DFT results

Task: estimate the SevenNet-l3i5 (machine-learned potential) result for Ga2InPdLa (space group #119) (fixed LaPdHgGa2 cell) (remark: without LO-TO splitting).
Answer: top optical phonon 234 cm⁻¹

Q: What does DFT-PBEsol give for MnP-type NiSi (space group #62) (-1% [100] uniaxial strain) (remark: without LO-TO splitting)?
A: The top optical phonon is 411 cm⁻¹.
As measured, NiSi (Pnma) has a highest zone-centre phonon of 398 cm⁻¹ (film, Raman scattering at room temperature).